Calculated properties

crystal, symmetry, system, functional, remark, result, lab value
FePt3Ni2, P2/m, -, WC, -, DOS within ~0.4 eV of EF 1.218 states/eV per atom; spin polarization near EF -30.10 %; largest on-site spin moment 2.936 μ_B, -
Mg₆S₅Se, "P3m1, No. 156", -, GGA-PBEsol, -, average volume per atom 23.1 Å³/atom, -
BiSbTe₃, -, ultrathin sheet, GGA-PBEsol, -, theoretical smallest direct gap 1.002 eV, -
anatase-type ZrO₂, -, -, mBJ, -, conduction-band effective mass 0.76 m_0, -
YAlO₃, "R32, No. 155", -, MACE-MPA-0+D3(BJ) (machine-learned potential), -, softest optical mode frequency at q = 0 (negative if unstable) 129.3 cm-1, -
Ti₃NiSi₄, "Pm, No. 6", under 7.5 GPa pressure, optB88-vdW, -, theoretical band gap 0.00 eV, -
Pb₂ZnS₂Te, "I4mm, No. 107", under 3 GPa pressure, PET-OMAD-S (machine-learned potential), -, average volume per atom 25.8 Å³/atom, -
Sn₅S₂Se₃, "R3̄m, No. 166", -2% strain applied along the [100] axis, HSE06, "doubtful: the step to a band edge, which was taken from another method's bands, may not hold here", theoretical band gap 0.00 eV, -
zinc-blende SiC, -, -1.2% strain applied along the [001] axis, WC, -, average volume per atom 10.3 Å³/atom, unstrained SiC (F-43m): volume 10.35 Å³/atom (diffraction)
Co₂CrFe₃O₈, "R3̄m, No. 166", -, GGA-PBE, -, lattice parameter a 5.849 Å; cell length c 14.69 Å; ρ_calc 5.326 g/cm3; nearest-neighbor distance averaged over all atoms 1.933 Å; minimum distance from Fe to its nearest neighbors 2.025 Å; maximum distance from Fe to its first-shell neighbors 2.054 Å, -
L10 FePt, -, -0.8% isotropic strain within the (001) plane, GGA-PBE, -, average volume per atom 13.9 Å³/atom, unstrained FePt (P4/mmm): volume 13.80 Å³/atom (diffraction)
L11 CoPt, R-3m, spins alternating (0001) planes, GGA-PBEsol, -, ρ_calc 16.22 g/cm3; nearest-neighbor distance averaged over all atoms 2.609 Å, CoPt (P4/mmm): density 15.5 g/cm³ (permanent magnet grade)
AlAsO₄, "I4̄, No. 82", "(001) in-plane biaxial strain of +1.6%, no out-of-plane cell relaxation", GGA-PBEsol, -, conduction-band effective mass 0.60 m_0, -
GeSb2Se4, -, "sheet, -1% biaxial strain in its plane", rev-vdW-DF2, doubtful, VBM depth below vacuum 5.74 eV, -
Ba₂InSbO₆, "P4/mmm, No. 123", -, GGA-PBEsol, -, average volume per atom 14.3 Å³/atom, -
Cu₂SbBr, "P3m1, No. 156", under 0.5 GPa pressure, PBE+D3(BJ), -, average volume per atom 23.0 Å³/atom, -
MnB₂ZrO₆, "R3̄, No. 148", -, GGA-PBEsol, -, conduction-band effective mass 1.44 m_0, -
TaNbMo₂Ir₄Si₄, "Pm, No. 6", -1.6% isotropic strain within the (001) plane, GGA-PBEsol, -, maximum distance from Nb to its first-shell neighbors 3.323 Å; εzz (z normal to the (001) plane) 1.328 %, -
rock-salt VH, "Fm3̄m, No. 225", -, GGA-PBE, -, D(EF) 0.806 states/eV per atom; Fermi velocity averaged over the Fermi surface 3.008 10⁵ m/s, -
Sr₂HfGeO₆, "Fm3̄m, No. 225", -, GGA-PBEsol, without LO-TO splitting, top zone-centre optical mode 836 cm-1, -
ScVMnOs, "F4̄3m, No. 216", -, PBE+rVV10L, doubtful, DOS within ~0.2 eV of EF 0.684 states/eV per atom; Fermi velocity averaged over the Fermi surface 3.642 10⁵ m/s; spin polarization near EF -60.61 %; largest on-site spin moment 1.405 μ_B, -
SnSSe, -, ultrathin sheet, HSE06@PBE, doubtful, VBM depth below vacuum 6.30 eV, -
ZrW2MoN4, P2/m, -2% biaxial strain in the (001) plane, GGA-PBE, -, DOS within ~0.2 eV of EF 0.403 states/eV per atom, -
AuCl, -, "sheet, +1% biaxial strain in its plane", PBE+D3, -, VBM depth below vacuum 5.69 eV, -